Calculated properties

LDA run on Mg3HgTe4 (space group R3m) finished: theoretical energy band gap = 0.97 eV
LDA run on SrBePH (space group P3m1), on the lattice of CaBePH finished: theoretical energy band gap = 1.12 eV
HSE06 run on In4GaAs2P3 (space group R3m) finished: theoretical energy band gap = 0.69 eV
N12 run on YZr3Al8 (space group P3m1) finished: theoretical energy band gap = 0.00 eV
PBEsol+D3(BJ) run on Cs2SiCl6 (space group Fm-3m) finished: theoretical energy band gap = 3.53 eV
LDA run on HfPtS4 (space group P-3m1), +2% biaxial strain in (0001), no Poisson relaxation finished: theoretical energy band gap = 0.41 eV
PBEsol0 run on ordered BeS0.5Se0.5 (space group P-4m2), (100) in-plane biaxial strain of -1% finished: theoretical energy band gap = 3.94 eV
LDA run on Ti4PtLi (space group P4/mmm), (110) in-plane biaxial strain of -2.4% finished: theoretical energy band gap = 0.00 eV
HSE06 run on rock salt TiC (space group Fm-3m), [001] axis strained uniaxially by +1.5% finished: theoretical energy band gap = 0.00 eV
PBEsol+D3(BJ) run on B3N2P (space group I-4m2), [110] axis strained uniaxially by -2.4% finished: theoretical energy band gap = 0.70 eV
r2SCAN run on EuLiSF (space group P4/nmm) finished: theoretical energy band gap = 0.62 eV
r²SCAN+D3(BJ)-ATM run on InSb3SSe5 (space group Cm) finished: theoretical energy band gap = 0.72 eV
rSCAN run on LiRhSe2 (space group R-3m) finished: theoretical energy band gap = 0.87 eV
N12-SX run on TiTaWPt (space group P4mm) finished: theoretical energy band gap = 0.00 eV
v2-sregTM run on BeMg3Te2S2 (space group Cm) finished: theoretical energy band gap = 1.93 eV
evGW@r²SCAN run on Cs4Sn3PbSb4 (space group P3m1), (10-10) in-plane biaxial strain of -1.6% finished: theoretical energy band gap = 0.33 eV
v2-sregTM run on SrLa2InN (space group P4/mmm) finished: theoretical energy band gap = 0.00 eV
HSE06 run on Rb4HCl3 (space group Pm-3m) finished: theoretical energy band gap = 4.27 eV
HSE06 run on Cs2LiInCl6 (space group Fm-3m), under 1 GPa pressure finished: theoretical energy band gap = 4.40 eV
HSE06 run on RuNiMgGa (space group F-43m) finished: theoretical energy band gap = 0.00 eV
PBEsol run on Ta2FeMo2Ni (space group C2/m) finished: theoretical energy band gap = 0.00 eV
HSE06 run on LiInTe2 (space group P-3m1) finished: theoretical energy band gap = 0.77 eV; vs measured: LiInTe2 (tetragonal, I-42d): band gap 1.5 eV (direct)
GW (G0W0 from HSE06) run on Mg2AlNbO6 (space group Fm-3m) finished: theoretical energy band gap = 3.72 eV
N12-SX run on VMo (space group Cmmm) finished: theoretical energy band gap = 0.00 eV
optB88-vdW run on GeSSe (space group P-3m1), fixed HfSSe cell (remark: doubtful: the gap is so narrow that the bands may be crossed or inverted) finished: theoretical energy band gap = 0.06 eV
GW (G0W0 from r²SCAN) run on Ga2AlP3 (space group Cmc21) finished: theoretical energy band gap = 2.41 eV
HISS run on Cd3Hg2SSe4 (space group R3m) finished: theoretical energy band gap = 0.93 eV
HSEsol+SOC run on ZnSb2 (space group Immm), fixed MgSb2 cell finished: theoretical energy band gap = 0.00 eV
HSE06 run on Ti3Pt (space group Pm-3n), +2% biaxial strain in (111), no Poisson relaxation finished: theoretical energy band gap = 0.00 eV; vs measured: unstrained Ti3Pt (Pm-3n): band gap 0 eV (a metal, no gap)
r²SCAN+D3(BJ) run on 1T-HfS2 (space group P-3m1), at 1 GPa finished: theoretical energy band gap = 1.23 eV; vs measured: HfS2 (P-3m1) at ambient pressure: band gap 2.0 eV (indirect)
PBEsol run on Zr2CN (space group P3m1), on the lattice of Ti2CN finished: theoretical energy band gap = 0.00 eV
HSE06 run on Mo4WRu3 (space group I4/mmm) finished: theoretical energy band gap = 0.00 eV